Calculated properties

Crystal & Symmetry & Case & observed & Theory & Atomic volume [A^3/atom] \\
\hline
B19 TiPt & Pmma, #51 & - & TiPt (Pm-3m): volume 16.26 Å³/atom (diffraction) & DFT (PBEsol) & 15.1 \\
GaAl4P5 & I-4m2 & - & - & DFT (PBEsol) & 20.4 \\
Hf4InC2Sb & P-6m2 & at 7.5 GPa & - & r2SCAN-L & 16.7 \\
tetragonal Ti4FeAu3 & P4/mmm, #123 & -0.75% equibiaxial strain in (110) & - & SevenNet-0 (machine-learned potential) & 16.0 \\